DFT results

monoclinic Pt$_{7}$Ag$_{4}$ (100) in C2/m, t$_{film}$ = 8.9 Å by r²SCAN → computed band gap 0.00 eV
monoclinic Mg$_{3}$CdHg$_{4}$Se$_{8}$ in C2 by PBEsol → computed band gap 1.14 eV
monoclinic BaSrPtO$_{3}$ (100) in C2/m, t$_{film}$ = 6.5 Å by HSE06 → computed band gap 1.98 eV
Ga2PSb in Cm, (010) surface, 6.1 Å film by HSE06 → computed band gap 0.74 eV
hexagonal Ni$_{5}$Cu in P$\bar{6}$m2 by HSE06 → computed band gap 0.00 eV
tetragonal Ta$_{4}$Ru$_{3}$Al (110) in P4/mmm, t$_{film}$ = 6.3 Å by HSE06 → computed band gap 0.00 eV
tetragonal Cs$_{2}$InBr$_{5}$ in I4mm by PBE0 → computed band gap 4.59 eV
tetragonal Ta$_{2}$Nb$_{2}$Ru (110) in I4/mmm, t$_{film}$ = 6.8 Å by HSE06 → computed band gap 0.00 eV
Mg2Cd3S4Se in Imm2 by r2SCAN+rVV10 → computed band gap 2.08 eV
Pd7Ag2 in P-31m, (10-10) surface, 8.3 Å film by HSE06 → computed band gap 0.00 eV
monoclinic YZrSe$_{3}$ (010) in P2$_{1}$/m, t$_{film}$ = 5.7 Å by HSE06 → computed band gap 0.00 eV
BaPb3 in R-3m, (0001) surface, 22.9 Å film by HSE12s → computed band gap 0.00 eV [expt.: bulk BaPb3 (R-3m): band gap = 0 eV (a metal, no gap)]
K2NaGaAs2, (010) film, about 7 Å thick, with Rb for the outermost K by HSE06 → computed band gap 1.04 eV
cubic MnCu$_{3}$N in Pm$\bar{3}$m by PBEsol → computed band gap 0.00 eV
Sr2FeAuO6 in R-3 by HSE06 (remark: not the ground state) → computed band gap 1.33 eV
Nb2Co2In in P4/mbm by MS-B86bl → computed band gap 0.00 eV